1. GeSiO4 (C2): DFT (PBE) theoretical band-gap energy 4.16 eV
2. Y2Cl3 (C2/m), +3.6% biaxial strain in the (001) plane: DFT (PBE) V/N 28.6 A^3/atom
3. Ga2AlPAs2 (Imm2), +1.2% uniaxial strain along [001]: GFN1-xTB (tight binding) V/N 22.8 A^3/atom
4. Hf3TeSSe4 (Cm): DFT (PBEsol) (remark: doubtful: the gap is so narrow that the bands may be crossed or inverted) theoretical lowest direct bandgap 1.020 eV
5. BaPbZr2O6 (Pmm2), +1.6% uniaxial strain along [001]: GW (G₀W₀@PBEsol) theoretical band-gap energy 4.43 eV
6. SnSi7 (Pm), -0.5% biaxial strain in the (001) plane: DFT (PBE) lattice parameter a 7.898 Å, lattice constant b 3.943 Å, lattice parameter c 11.93 Å, mass per unit volume 2.985 g/cm³, mean NN distance 2.389 Å, distance from tin to the closest atom in its first coordination shell 2.542 Å
7. VN (F-43m): LAK V/N 11.1 A^3/atom [experimental value: VN (Fm-3m): volume 8.77 Å³/atom (diffraction)]
8. Pd8Ge3Si (P-6m2): DFT (PBEsol) formation energy -0.47 eV atom⁻¹